1. magnesium boron nitride [P4/mmm], -2.4% uniaxial strain along [110]: r²SCAN (remark: without LO-TO splitting) top zone-centre optical mode 1782 1/cm
2. Zn2WTi5 [I4/mmm]: PET-OMat-S (machine-learned potential) (remark: without LO-TO splitting) top zone-centre optical mode 237 1/cm
3. Al3Ga2BiAs6 [P3m1], on the lattice of InGa2Al3As6: GGA-PBEsol (remark: without LO-TO splitting) top zone-centre optical mode 371 1/cm
4. AlScN2 [P3m1]: GGA-PBEsol (remark: without LO-TO splitting) top zone-centre optical mode 662 1/cm
5. SnScMg2 [P4/mmm], at 4 GPa: HISS (remark: without LO-TO splitting) top zone-centre optical mode 304 1/cm
6. WV [Pm-3m]: vdW-DF2 (remark: without LO-TO splitting) top zone-centre optical mode 260 1/cm
7. Sn2CN4 [Aea2]: PET-OMAD-S (machine-learned potential) (remark: without LO-TO splitting) top zone-centre optical mode 2167 1/cm
8. AlGaNSb [Pmn21]: MACE-MPA-0 (machine-learned potential) (remark: doubtful: it relaxed to a cell whose proportions differ from the given one's by over 8%; without LO-TO splitting) top zone-centre optical mode 487 1/cm
9. Al2CO [R-3m], +3% biaxial strain in the (11-20) plane, other dimensions held: GGA-PBEsol (remark: without LO-TO splitting) top zone-centre optical mode 699 1/cm
10. LiNaH4O2BrI [Pm]: DFT-LDA (remark: without LO-TO splitting) top zone-centre optical mode 3302 1/cm
11. SnCdAg2S2Se2 [Fmm2]: GGA-PBEsol (remark: without LO-TO splitting) top zone-centre optical mode 308 1/cm
12. BaAg2SiSe4 [I-42m], +1% biaxial strain in the (001) plane: PET-OMAD-S (machine-learned potential) (remark: without LO-TO splitting) top zone-centre optical mode 397 1/cm
13. PdNiRh4La2B2 [I4/mmm]: SevenNet-l3i5 (machine-learned potential) (remark: without LO-TO splitting) top zone-centre optical mode 579 1/cm
14. AlGa2In [Pmmm]: SevenNet-l3i5 (machine-learned potential) (remark: doubtful: it relaxed to a cell whose proportions differ from the given one's by over 8%; without LO-TO splitting) top zone-centre optical mode 206 1/cm
15. Ti2Mo2C3 [C2/m], +1.5% biaxial strain in the (001) plane: GGA-PBEsol (remark: without LO-TO splitting) top zone-centre optical mode 728 1/cm
16. Sn3Se4 [C2/m]: GGA-PBEsol (remark: without LO-TO splitting) top zone-centre optical mode 189 1/cm
17. molybdenum dinitride [P63/mmc], -1.2% uniaxial strain along [11-20]: r²SCAN (remark: without LO-TO splitting) top zone-centre optical mode 1131 1/cm
18. Pd3W [I4/mmm], +2% uniaxial strain along [110]: HSE (remark: without LO-TO splitting) top zone-centre optical mode 238 1/cm
19. Bi2TlIn [I-42d]: DFT-LDA (remark: without LO-TO splitting) top zone-centre optical mode 146 1/cm
20. indium(III) phosphide [P4/nmm]: rVV10 (remark: without LO-TO splitting) top zone-centre optical mode 238 1/cm; vs measured: InP (zinc blende (B3), F-43m): highest zone-centre phonon = 306.9 cm⁻¹ (confocal micro-Raman)
21. Ba2LuAuO6 [Fm-3m]: r²SCAN (remark: without LO-TO splitting) top zone-centre optical mode 708 1/cm
22. Ga4In2NP4As [P1], +1% biaxial strain in the (100) plane, other dimensions held: PET-OMAD-S+D3(BJ) (machine-learned potential) (remark: without LO-TO splitting) top zone-centre optical mode 529 1/cm
23. CoTlF6 [R-3]: r²SCAN (remark: doubtful: the run may have ended in a false, metastable or unconverged electronic or spin state; without LO-TO splitting) top zone-centre optical mode 561 1/cm
24. Al3B4N7 [R3m], at 5 GPa: r²SCAN (remark: without LO-TO splitting) top zone-centre optical mode 1259 1/cm